Computed values

Crystal; Symmetry; expt.; Theory; B0 [GPa]
trigonal LaMgPt2Zn2; No. 164; -; r2SCAN; 103
rhombohedral Pt2RhRu; No. 160; -; r2SCAN; 284
V2WPt8; C2/m; -; r2SCAN; 261
rhombohedral Ir2RhSc4; No. 166; -; r2SCAN; 132
tetragonal Al2CuIr2Ti2V; No. 115; -; r2SCAN; 194
monoclinic IrP3Si3; No. 4; -; r2SCAN; 144
tetragonal FeNbRh6; No. 123; -; r2SCAN; 259
Ti2CuSb3; P-4m2; -; r2SCAN; 101
rhombohedral Fe6Ge4Li; No. 166; -; r2SCAN; 125
cubic Cu7O12Sr; No. 204; -; r2SCAN; 193
orthorhombic B4Ta2V; No. 71; -; r2SCAN; 295
hexagonal B6BrCs3H12S4; No. 186; -; r2SCAN; 13
monoclinic Eu2Fe2LiN3; No. 15; -; r2SCAN; 86
orthorhombic Ge4Sc3; No. 63; -; r2SCAN; 91
Ni3FeS4; P-43m; -; r2SCAN; 54
triclinic Cs2P2Se6Zn; No. 2; -; r2SCAN+rVV10; 18
orthorhombic HfScSi2; No. 38; -; r2SCAN; 132
tetragonal AuCuIn2Te4; No. 82; -; r2SCAN+rVV10; 52
Cu2ZnSiTeSe3; Cm; -; r2SCAN; 67
cubic O4TiZn2; No. 227; O4TiZn2 (alloy, Fd-3m): bulk modulus = 162 GPa (synchrotron XRD in a diamond-anvil cell); r2SCAN; 185
cubic Fe4NbW; No. 216; -; r2SCAN; 204
orthorhombic FePtRh; No. 63; -; r2SCAN; 226
CuHfNS; R-3m; -; r2SCAN; 153
orthorhombic GeTe; No. 59; GeTe (R3m): bulk modulus = 36.7 GPa (resonant ultrasound spectroscopy at room temperature); r2SCAN+rVV10; 36